Simulation summary

- ZnAuAgCl4 [I-4]: r2SCAN meta-GGA volume per atom 25.2 Å^3/atom
- ZrSnPt3Se10 [P3m1], at 1.5 GPa: rVV10 volume per atom 22.9 Å^3/atom
- MoSi [P4/nmm]: DFT-LDA volume per atom 13.6 Å^3/atom
- Hg4Se2STe [Pm]: HISS volume per atom 29.3 Å^3/atom
- rock-salt indium mononitride: HISS volume per atom 12.2 Å^3/atom [experiment: InN (P63mc): volume 15.39 Å³/atom (diffraction)]
- Nb2LuK3O8 [P-3m1]: r2SCAN+D3(BJ)-ATM volume per atom 16.9 Å^3/atom
- SnBa3N [Pm-3m]: r2SCAN meta-GGA volume per atom 33.9 Å^3/atom
- disilver carbonate (Ag2CO3) [P21/m]: DFT-LDA volume per atom 11.6 Å^3/atom [experiment: volume 12.57 Å³/atom (diffraction)]
- BiZn3Ca3As2H3 [R3]: r2SCAN+SOC volume per atom 18.2 Å^3/atom
- YMnF6 [Fm-3m]: PET-OMat-S (machine-learned potential) volume per atom 17.7 Å^3/atom
- Al4GaN2As3 [I-4m2]: TM volume per atom 16.6 Å^3/atom
- ordered CaZnS1.25Se0.75 [P3m1]: PET-MAD-S 1.6 (machine-learned potential) volume per atom 26.2 Å^3/atom
- HfIrGa [F-43m]: DFT-LDA volume per atom 18.6 Å^3/atom
- Pb3SnO6 [R-3], +1% uniaxial strain along [11-20]: r2SCAN+rVV10 volume per atom 14.3 Å^3/atom
- PdOsAs [F-43m]: DFT (PBEsol) volume per atom 15.7 Å^3/atom
- Sc6SiGe2Se3 [C2/m]: PET-OMat-S (machine-learned potential) volume per atom 20.9 Å^3/atom
- Ta2CaBa2O8 [R-3m]: MS-B86bl volume per atom 17.3 Å^3/atom
- Ta2SrS5O [Cm], +2% uniaxial strain along [001]: r2SCAN+rVV10 volume per atom 22.1 Å^3/atom
- hafnium trialuminide (HfAl3) [Pm-3m], at 12 GPa: MACE-MPA-0 (machine-learned potential) volume per atom 15.6 Å^3/atom
- antiperovskite Mg3NSb, -1.6% biaxial strain in the (001) plane: r2SCAN meta-GGA volume per atom 16.0 Å^3/atom
- FeCsF6 [R-3m]: B3LYP volume per atom 18.8 Å^3/atom
- GaNi4Ti [Cmmm]: BEEF-vdW volume per atom 13.0 Å^3/atom
- Ge8Si7C [R3m]: r2SCAN meta-GGA volume per atom 20.2 Å^3/atom
- Ga2AlAs3 [P3m1]: r2SCAN meta-GGA volume per atom 22.8 Å^3/atom
- AlGa6As7 [R3m]: r2SCAN meta-GGA volume per atom 22.8 Å^3/atom
- PtRhTa [Imm2]: HSE06 hybrid DFT (remark: doubtful: it relaxed to a cell whose proportions differ from the given one's by over 8%) volume per atom 15.5 Å^3/atom
- Ni3Ga2Al [P-3m1]: SCAN volume per atom 11.7 Å^3/atom
- NaZnP [P63/mmc]: DFT (PBEsol) volume per atom 19.7 Å^3/atom
- Ru3Ni [Pmm2]: r2SCAN meta-GGA volume per atom 12.8 Å^3/atom
- CaMg2Ag2 [I4/mmm], +2% biaxial strain in the (100) plane: N12 volume per atom 23.1 Å^3/atom
- CdCu2GeS2Se2 [Fmm2]: HSE06 hybrid DFT volume per atom 21.7 Å^3/atom
- BeMgGe2As4 [I-4]: DFT (PBEsol) volume per atom 22.0 Å^3/atom